Computed values

* MnNbO4 [I-4m2], (100) surface, 7.9 Å film: PBE maximum site-projected spin moment 3.149 Bohr magnetons
* cubic Ni2Th [Fd-3m]: r2SCAN a 7.283 Å
* Bi2O2S [I4/mmm]: HSE06+D3(BJ) calculated VBM–CBM gap 1.5 eV
* AsBi2Sb3Se4Te5, sheet: PBE (remark: doubtful) EA 4.4 eV
* tetragonal CN2Ti3 [I4/mmm], (001)-oriented surface, 6.4-Å-thick slab: WC (remark: doubtful: it includes the strain energy of another functional's geometry) surface formation energy 1.4 J/m^2
* CdSnO3 [Pnma], (001) surface, 5.6 Å film: SevenNet-0 (machine-learned potential) surface formation energy 1.0 J/m^2
* Heusler Ag2LiSn, (110)-oriented surface, 4.6-Å-thick slab: PBE DOS within ~0.2 eV of EF 0.343 states/eV per atom
* monoclinic Al4Ni3 [C2/m]: PBEsol shortest interatomic distance d_min 2.378 Å
* trigonal Ag2AlGaO4 [P-3m1], Al-site Sc (Sc_Al), on 1 of 4 sublattice sites: HSEsol calculated width of the largest electronic gap close to EF 2.232 eV, calculated occupied-unoccupied gap 2.232 eV
* pyrite-type PtP2 [Pa-3], (001) surface, 5.7 Å film: r2SCAN IP 5.6 eV
* hexagonal hafnium nitride (HfN) [P63/mmc], (10-10)-oriented surface, 8.1-Å-thick slab: SevenNet-0 (machine-learned potential) surface formation energy 1.9 J/m^2
* scheelite zirconium germanate: HSE06@PBE calculated direct band gap 6.112 eV
* monoclinic GaLuO3 [C2/m], (001)-oriented surface, 6.0-Å-thick slab: HSE06 calculated direct band gap 3.575 eV
* Bi3SbSe3Te3 [P1], Ti substituting for Bi (site 1 of 3), 1 in 9: r²SCAN+rVV10 calculated width of the largest electronic gap close to EF 0.328 eV, calculated occupied-unoccupied gap 0.328 eV
* tetragonal HfO6Sr2Ti [I4/m], Hf-site Zr (Zr_Hf), on 1 of 4 sublattice sites: PBEsol a 5.605 Å, unit-cell edge length c 8.052 Å, mean dopant–neighbour distance over the 6 closest atoms 2.074 Å, change in average atomic volume 0.296 %
* rhombohedral Al4As4GaP [R3m], (11-20)-oriented surface, 4.0-Å-thick slab: PBE EA 3.7 eV
* ScIn3O6 [R3]: PBE0 calculated VBM–CBM gap 4.4 eV
* rutile GeO2 [P42/mnm], (100) surface, 8.8 Å film: PBE IP 8.5 eV
* β-N2SZr2: r²SCAN+D3(BJ) calculated width of the largest electronic gap close to EF 0.902 eV, calculated occupied-unoccupied gap 0.902 eV [measured: N2SZr2 (P63/mmc): optical gap 2.9 eV (film, nanostructure, 99 nm, ellipsometry)]
* SnS2, Se substituting for S in a sheet, 1 in 24: HSE06 EA 4.9 eV
* orthorhombic bismuth indate (BiInO3) [Pnma]: SevenNet-l3i5 (machine-learned potential) average volume per atom 14 Å³/atom [measured: volume 13.99 Å³/atom (diffraction)]
* hexagonal ordered Mo0.5W0.5S2 [P-6m2], neutral interstitial Mo (Mo_i), -1% biaxial (0001) strain, 24-atom supercell, elemental reference states: MACE-MPA-0 (machine-learned potential) (remark: doubtful: it includes the strain energy of another functional's geometry) defect formation energy 1.4 eV
* FeSi-type manganese monosilicide, (001)-oriented surface, 6.8-Å-thick slab: PET-OMat-S (machine-learned potential) surface formation energy 2.1 J/m^2
* Fe12Pt3Pd [I4/mmm], neutral Fe vacancy (next to 8 Fe and 4 Pt), 32-atom cell: PBEsol average displacement of first-nearest-neighbor atoms away from the defect site -0.041 Å, largest displacement magnitude among host-lattice atoms 0.100 Å